formula, space group, system, functional, remark, result, expt.
Pt3Si(10-1) surface, "C2/m, #12", -, r2SCAN meta-GGA, -, workfunction 5.17 eV, -
Mo2Pd, "C2/m, #12", -, r2SCAN meta-GGA, -, ρ 10.71 g cm⁻³; decomposition energy ΔE_d (compound minus competing phases) 31 meV atom⁻¹; cohesive energy E_c 5.13 eV per atom; N(E_F) 0.62 per eV per atom, -
GeNb2Mo2S8, "Cmce, #64", -, r²SCAN+rVV10, -, shear elastic modulus 48 GPa; Young's modulus 117 GPa, -
Ni3Pt7B, Cmcm, "(001) surface, slab: large", r2SCAN meta-GGA, -, E_ads(H) from r2SCAN -0.57 eV; *OH adsorption energy ΔE from r2SCAN -1.30 eV; r2SCAN adsorption energy of H relative to that of OH 0.73 eV, -
KAg2SbS4, "I-42m, #121", -, DD-RSH-CAM with spin-orbit coupling, -, calculated energy by which the lowest direct gap exceeds the band gap with the DD-RSH-CAM functional 0.83 eV, -
NaCu4Rh8O16, P-6m2, -, r2SCAN meta-GGA, the magnetic order is undecided, magnetic moment per atom 0.10 μB/atom, -
rocksaline MgWN2, -, -, "the study of doping limits (r²SCAN+rVV10, against HSE06's band edges)", -, E_F − E_V at the p-type doping limit -2.13 eV; n-type doping limit (E_CBM − E_F) 0.23 eV, -
strontium acetylide, "P3_121, #152", -, r2SCAN meta-GGA, -, magnetic moment per atom 0.00 μB/atom, -
Sc2TiO5, "Cmc2_1, #36", -, r2SCAN meta-GGA, -, volume 12.5 Å³ per atom, -
InTaO2, P63/mmc, -, r²SCAN+rVV10, -, heat of formation -2.08 eV per atom, -
SrSc3InO2(001) surface, "P4/nmm, #129", -, r2SCAN meta-GGA, -, workfunction 2.26 eV, -
Ti4N5, C2/m, -, r2SCAN meta-GGA, -, volume 10.3 Å³ per atom, -
ordered Mg0.6Cd0.4BeTe2, "P1, #1", -, HSE06 hybrid DFT, -, calculated band gap 2.99 eV, -
TaO(PO4), P212121, -, r2SCAN meta-GGA, -, volume 14.3 Å³ per atom, TaO(PO4) (P21/c): volume = 14.08 Å³/atom (diffraction)
Tm3Pt3Ga8, "Immm, #71", -, r2SCAN meta-GGA, 4f moments left out, magnetic moment per atom 0.00 μB/atom, -
K4Na4Tl3InAl4F24, P-43m, -, r²SCAN+rVV10, -, ρ 4.73 g cm⁻³; decomposition energy ΔE_d (compound minus competing phases) 11 meV atom⁻¹; cohesive energy E_c 4.60 eV per atom, -